Calculated properties

1. tetragonal ordered Sn0.2Si0.8C in I-4m2: MACE-MPA-0+D3(BJ) (machine-learned potential) (remark: without LO-TO splitting) highest-frequency Γ mode without LO–TO splitting 839 cm⁻¹
2. R8 silicon: GFN1-xTB (tight binding) B0 72 GPa [measured: bulk modulus 108 GPa (Si-XII (r8), pressure derivative fixed at 5, compression)]
3. trigonal AlGaInSb3 in P3m1: DFT-r2SCAN formation energy -0.22 eV atom⁻¹
4. tetragonal BiPt4Li2AsO8 in P4mm: SevenNet-0 (machine-learned potential) polycrystalline shear modulus in the Voigt-Reuss-Hill approximation 23.37 GPa, E_VRH 63.42 GPa, elastic constant C11 107.5 GPa, elastic constant C12 83.65 GPa, elastic constant C13 56.03 GPa, elastic constant C33 81.47 GPa
5. monoclinic AgW3 in P2/m: DFT (LDA) (remark: doubtful: it includes the strain energy of another functional's geometry) formation energy 0.48 eV atom⁻¹
6. orthorhombic GeSi2O6 in C222, ε_[010] = +2%, uniaxial: HSE06@PBE calculated direct band gap 6.406 eV
7. monoclinic VPtGeSi in Pm, +3% (001) biaxial strain: DFT-PBEsol maximum distance from Pt to its first-shell neighbors 3.358 Å, (001) out-of-plane strain -2.823 %
8. orthorhombic Al4Ni2TaTi in Pmm2: revTPSS density of states at the Fermi level 0.648 states/eV per atom
9. monoclinic In3Mg3Si2 in Pm: DFT-PBE cell volume per atom 23.0 Å^3/atom
10. hexagonal cupric oxide in P63mc: DFT-PBE elastic constant C13 114.6 GPa, elastic constant C33 228.8 GPa, elastic constant C44 16.07 GPa, ν_VRH 0.427, longitudinal wave speed cL in a polycrystal 5.260 km/s, aggregate shear-wave velocity VS 1.881 km/s [measured: CuO (C2/c): Poisson's ratio 0.31 (polycrystal, measured elastic data extrapolated to full density)]
11. monoclinic PtHfS4 in P2/m: PBE+D3(BJ) lowest q = 0 optical phonon frequency ν_opt (minus sign if imaginary) -83.71 cm⁻¹
12. cubic barium titanate, -4.5% (001) biaxial strain: GW (G0W0@PBE) calculated direct band gap 3.231 eV [measured: unstrained BaTiO3 (Pm-3m): band gap 3.41 eV (thermal gap from high-temperature equilibrium conductivity (above 600 C), conductivity minimum vs PO2)]